Task: estimate the PET-OMAD-S (machine-learned potential) result for CrAl5 (P6322).
Answer: Hill shear modulus 82.19 GPa, VRH Young's modulus 194.7 GPa, C11 202.1 GPa, C12 45.67 GPa, C13 52.23 GPa and C33 223.0 GPa

Task: estimate the PBEsol result for RbK3Na2As2 (P3m1).
Answer: Hill shear modulus 10.16 GPa, VRH Young's modulus 25.23 GPa, C11 33.47 GPa, C12 11.19 GPa and C13 8.54 GPa

Task: estimate the SevenNet-0 (machine-learned potential) result for Sb2ZrO5 (Cmc21).
Answer: Hill shear modulus 22.37 GPa, VRH Young's modulus 54.40 GPa, Poisson's ratio (Voigt–Reuss–Hill average) 0.216, longitudinal wave speed cL in a polycrystal 3.379 km/s, transverse wave speed cT in a polycrystalline solid 2.035 km/s and θD^el 266.2 K

Q: What does PBEsol give for rutile MgF2 (P42/mnm)?
A: The Hill shear modulus is 51.94 GPa, the VRH Young's modulus is 133.1 GPa, the C11 is 137.3 GPa, the C12 is 91.68 GPa and the C13 is 64.43 GPa.
Measurements on MgF2 (P42/mnm) find a shear modulus of 53.9 GPa, a Young's modulus of 110 GPa, a C11 of 140.8 GPa (single crystal, 300 K), a C12 of 89.5 GPa (sellaite, single crystal) and a C13 of 62 GPa (single crystal).

Task: estimate the PET-OMat-S (machine-learned potential) result for LaY2In3 (P4/mmm).
Answer: Hill shear modulus 17.49 GPa, VRH Young's modulus 47.37 GPa, C11 57.50 GPa, C12 52.91 GPa, C13 50.96 GPa and C33 64.44 GPa

Q: What does PBEsol give for Al4InNPAs3 (Cm)?
A: The Hill shear modulus is 42.22 GPa, the VRH Young's modulus is 108.2 GPa, the Poisson's ratio (Voigt–Reuss–Hill average) is 0.282, the Vickers hardness (empirical model) is 6.375 GPa and the longitudinal wave speed cL in a polycrystal is 5.886 km/s.

Q: What does rVV10 give for In2SSe2 (R-3m)?
A: The Hill shear modulus is 17.74 GPa, the VRH Young's modulus is 46.26 GPa, the C11 is 87.90 GPa, the C12 is 39.64 GPa, the C13 is 21.23 GPa and the C33 is 43.63 GPa.

Task: estimate the PET-OMat-S (machine-learned potential) result for AgCu3Ga2 (P3m1).
Answer: Hill shear modulus 21.22 GPa, VRH Young's modulus 59.35 GPa, C11 127.0 GPa, C12 96.36 GPa, C13 68.35 GPa and C33 157.6 GPa

Q: What does BEEF-vdW give for Ba2Nb2O7 (C2/m)?
A: The Hill shear modulus is 16.44 GPa, the VRH Young's modulus is 44.20 GPa, the Poisson's ratio (Voigt–Reuss–Hill average) is 0.344, the longitudinal wave speed cL in a polycrystal is 4.113 km/s and the transverse wave speed cT in a polycrystalline solid is 2.006 km/s.

Q: What does HISS give for ordered Sn0.6Si0.4 (I41/amd)?
A: The Hill shear modulus is 41.74 GPa, the VRH Young's modulus is 103.2 GPa, the C11 is 127.2 GPa, the C12 is 22.50 GPa, the C13 is 44.28 GPa and the C33 is 109.2 GPa.

Task: estimate the PBEsol result for ordered LaSb0.5As0.5 (P4/mmm).
Answer: Hill shear modulus 35.48 GPa, VRH Young's modulus 89.60 GPa, frequency of the highest optical mode at Γ in the computed cell 159.3 cm-1, ΔH_mix relative to LaSb (Fm-3m) and LaAs (Fm-3m) 46.56 meV per atom, Poisson's ratio (Voigt–Reuss–Hill average) 0.263 and longitudinal wave speed cL in a polycrystal 4.173 km/s

Q: What does PBEsol give for K2CaMgAs2 (P-4m2)?
A: The Hill shear modulus is 15.39 GPa, the VRH Young's modulus is 38.71 GPa, the C11 is 55.44 GPa, the C12 is 10.24 GPa and the C13 is 16.41 GPa.

Q: What does Stillinger-Weber (force field) give for CdHgZnSe3 (Pmm2)?
A: The Hill shear modulus is 25.33 GPa, the VRH Young's modulus is 66.11 GPa, the Poisson's ratio (Voigt–Reuss–Hill average) is 0.305, the longitudinal wave speed cL in a polycrystal is 3.718 km/s, the transverse wave speed cT in a polycrystalline solid is 1.970 km/s and the θD^el is 221.0 K.

Q: What does PBEsol give for Ti3VC2Si2 (Pm)?
A: The Hill shear modulus is 89.59 GPa, the VRH Young's modulus is 229.2 GPa, the Poisson's ratio (Voigt–Reuss–Hill average) is 0.279, the longitudinal wave speed cL in a polycrystal is 7.954 km/s, the transverse wave speed cT in a polycrystalline solid is 4.402 km/s and the θD^el is 631.9 K.

Q: What does MACE-MPA-0 (machine-learned potential) give for LiIrBiAsO6 (R3)?
A: The Hill shear modulus is 34.39 GPa, the VRH Young's modulus is 89.97 GPa, the C11 is 151.6 GPa, the C12 is 55.32 GPa, the C13 is 47.38 GPa and the C33 is 109.5 GPa.

Q: What does PET-OMAD-S (machine-learned potential) give for HfVInC (P-3m1)?
A: The Hill shear modulus is 82.35 GPa, the VRH Young's modulus is 204.7 GPa, the C11 is 246.7 GPa, the C12 is 75.55 GPa, the C13 is 79.49 GPa and the C33 is 231.0 GPa.

Task: estimate the PBEsol result for Zn4HfSn3O12 (P-1).
Answer: Hill shear modulus 83.37 GPa, VRH Young's modulus 217.7 GPa, frequency of the highest optical mode at Γ in the computed cell 713.1 cm-1, Poisson's ratio (Voigt–Reuss–Hill average) 0.305, longitudinal wave speed cL in a polycrystal 6.338 km/s and transverse wave speed cT in a polycrystalline solid 3.354 km/s

Q: What does PET-OMAD-S (machine-learned potential) give for BaCuSb (P-6m2)?
A: The Hill shear modulus is 28.07 GPa, the VRH Young's modulus is 70.05 GPa, the C11 is 98.31 GPa, the C12 is 32.18 GPa, the C13 is 22.09 GPa and the C33 is 73.63 GPa.

Task: estimate the MACE-MPA-0 (machine-learned potential) result for BaAgGa3 (I4mm).
Answer: Hill shear modulus 22.93 GPa, VRH Young's modulus 58.45 GPa, C11 69.48 GPa, C12 20.60 GPa, C13 35.30 GPa and C33 70.65 GPa

Q: What does PBEsol give for Cd2Hg3Te5 (I-4m2)?
A: The Hill shear modulus is 14.03 GPa, the VRH Young's modulus is 37.85 GPa, the C11 is 64.94 GPa, the C12 is 24.38 GPa, the C13 is 36.08 GPa and the C33 is 51.93 GPa.

Q: What does MACE-MPA-0 (machine-learned potential) give for In2AlGaSe6 (P1)?
A: The Hill shear modulus is 15.07 GPa, the VRH Young's modulus is 37.88 GPa, the frequency of the highest optical mode at Γ in the computed cell is 365.2 cm-1, the Poisson's ratio (Voigt–Reuss–Hill average) is 0.257, the longitudinal wave speed cL in a polycrystal is 3.147 km/s and the transverse wave speed cT in a polycrystalline solid is 1.801 km/s.

Q: What does PET-MAD-S 1.6 (machine-learned potential) give for In4Te3S (Pm) (remark: doubtful: it relaxed to a cell whose proportions differ from the given one's by over 8%)?
A: The Hill shear modulus is 15.95 GPa, the VRH Young's modulus is 39.10 GPa, the frequency of the highest optical mode at Γ in the computed cell is 283.0 cm-1, the ΔH_mix relative to InS (Pnnm) and InTe (Pnnm) is 26.68 meV per atom, the Poisson's ratio (Voigt–Reuss–Hill average) is 0.226 and the longitudinal wave speed cL in a polycrystal is 2.768 km/s.

Task: estimate the PET-OMat-S (machine-learned potential) result for RuCuNiAl3 (P3m1).
Answer: Hill shear modulus 31.46 GPa, VRH Young's modulus 88.40 GPa, C11 269.4 GPa, C12 113.0 GPa, C13 86.15 GPa and C33 285.7 GPa

Q: What does PBEsol give for cesium azide (R-3m)?
A: The Hill shear modulus is 2.84 GPa, the VRH Young's modulus is 7.98 GPa, the C11 is 16.54 GPa, the C12 is 9.26 GPa and the C13 is 12.55 GPa.

Q: What does GFN1-xTB (tight binding) give for Pb4CdTe5 (I4/m)?
A: The Hill shear modulus is 32.10 GPa, the VRH Young's modulus is 84.24 GPa, the C11 is 158.5 GPa, the C12 is 28.61 GPa, the C13 is 15.79 GPa and the C33 is 243.1 GPa.

Task: estimate the MACE-MPA-0 (machine-learned potential) result for V2W3C2N3 (P-6m2).
Answer: Hill shear modulus 140.5 GPa, VRH Young's modulus 376.6 GPa, C11 593.3 GPa, C12 291.6 GPa, C13 260.9 GPa and C33 735.7 GPa

Task: estimate the optB88-vdW result for LiBaAs (P-6m2).
Answer: Hill shear modulus 23.95 GPa, VRH Young's modulus 58.67 GPa, C11 75.17 GPa, C12 20.43 GPa and C13 12.43 GPa

Q: What does PET-OMat-S (machine-learned potential) give for Li2MgCdN2 (R3m)?
A: The Hill shear modulus is 52.75 GPa, the VRH Young's modulus is 133.1 GPa, the C11 is 157.7 GPa, the C12 is 42.59 GPa, the C13 is 76.44 GPa and the C33 is 133.3 GPa.

Task: estimate the SevenNet-0 (machine-learned potential) result for NaCaLuF6 (P3).
Answer: Hill shear modulus 43.51 GPa, VRH Young's modulus 111.1 GPa, C11 139.0 GPa, C12 53.43 GPa, C13 55.53 GPa and C33 141.7 GPa

Q: What does MACE-MPA-0 (machine-learned potential) give for MgAg6Al (P-6m2)?
A: The Hill shear modulus is 25.08 GPa, the VRH Young's modulus is 67.88 GPa, the C11 is 110.0 GPa, the C12 is 65.66 GPa, the C13 is 51.73 GPa and the C33 is 135.9 GPa.

Task: estimate the MACE-MPA-0 (machine-learned potential) result for Y2Cu3Al (Cm).
Answer: Hill shear modulus 26.31 GPa, VRH Young's modulus 70.48 GPa, Poisson's ratio (Voigt–Reuss–Hill average) 0.339, longitudinal wave speed cL in a polycrystal 4.320 km/s, transverse wave speed cT in a polycrystalline solid 2.131 km/s and θD^el 267.5 K

Task: estimate the PET-MAD-S 1.6 (machine-learned potential) result for LaGaAl3 (I4mm).
Answer: Hill shear modulus 38.91 GPa, VRH Young's modulus 100.1 GPa, C11 123.7 GPa, C12 50.78 GPa, C13 55.16 GPa and C33 132.1 GPa